Simulation summary

crystal  symmetry  case  measured  theory  remark  result
C4H4GaI3N2  P-1  -2.4% biaxial strain in the (010) plane  C4H4GaI3N2 (P-1): a = 7.149, b = 9.399, c = 9.517 Å (single crystal, 123 K, single-crystal X-ray diffraction, on the paper's own axes)  r2SCAN+D3(BJ)  -  cell length a 7.017 Å; b 9.420 Å; c-axis lattice parameter 9.220 Å; calculated density 3.353 g/cm³; mean nearest-neighbour (NN) spacing 1.494 Å; shortest C–neighbor distance in the first coordination shell 1.081 Å
Ca2AuO2I  R-3m  -  -  DFT (PBEsol)  -  compression modulus 58 GPa
Au$_7$Ni$_3$  C2/m  -  -  EAM (force field)  -  compression modulus 160 GPa
MnS$_2$  P$\bar{3}$m1  under biaxial strain of +3.6% in the (0001) plane  unstrained MnS2 (pyrite, Pa-3): ordered moment = 5 μB (for Mn)  HSE06 hybrid DFT  -  average DOS within approximately ±0.2 eV of the Fermi level 0.131 states/eV per atom; spin polarization P close to the Fermi level 99.08 %; maximum spin magnetic moment on a single atom 3.567 Bohr magnetons
FeNiZn$_4$Cd$_2$  P4/mmm  -  -  WC  -  calculated band-gap energy 0.00 eV
TiTa$_2$VS$_8$  P2/m  -  -  rVV10  -  calculated band-gap energy 0.00 eV
Mn$_3$Ge  Pm$\bar{3}$m  +1.5% strain applied along the [001] axis  -  DFT (PBEsol)  -  cell volume per atom 11.6 A^3/atom
Ti$_3$Ni$_2$AgAl$_{15}$  Cm  -  -  EAM (force field)  doubtful: it relaxed to a cell whose proportions differ from the given one's by over 8%  cell volume per atom 16.4 A^3/atom
TaCoPtAl  F$\bar{4}$3m  -  -  r2SCAN-L  -  average DOS within approximately ±0.2 eV of the Fermi level 0.740 states/eV per atom; average v$_F$ 2.764 10⁵ m/s; spin polarization P close to the Fermi level -59.35 %; maximum spin magnetic moment on a single atom 1.392 Bohr magnetons
Ru$_4$Ni$_5$  I4/mmm  -  -  DFT (PBEsol)  -  E$_f$ 0.12 eV/atom
Ag2AsOF5  Imm2  -  -  AM05  -  effective mass of electrons 0.59 m_0
InGaS$_3$  Cmc2$_1$  -0.5% strain applied along the [001] axis  unstrained InGaS3 (P61): band gap = 2.73 eV (imaging spectroscopic ellipsometry)  HSE06+D3(BJ)  -  calculated band-gap energy 2.85 eV